{"formula": "zinc blende boron nitride", "xc": "PBEsol", "effective isotropic shear modulus μ [GPa]": 388, "polycrystalline elastic modulus E [GPa]": 872, "polycrystalline Poisson's ratio ν": 0.123, "C11 [GPa]": 793, "C12 [GPa]": 183, "C13 [GPa]": 183, "expt.": "shear modulus = 409 GPa (cubic), Young's modulus = 890 GPa (cubic, polycrystal, sintered single-phase compact), Poisson's ratio = 0.121 (cubic, 298 K, isotropic aggregate average from single-crystal elastic constants), C11 = 820 GPa (cubic, 298 K), C12 = 190 GPa"}
{"formula": "cubic scandium mononitride", "xc": "SCAN", "average volume per atom [Å3/atom]": 11.3, "expt.": "volume = 11.46 Å³/atom (diffraction)"}
{"formula": "hexagonal NbAu2", "sg": "P6/mmm", "xc": "optB88-vdW", "formation energy [eV atom⁻¹]": -0.15}
{"formula": "cubic Pd2ZrSn", "sg": "Fm-3m", "xc": "optB88-vdW", "formation energy [eV atom⁻¹]": -0.72}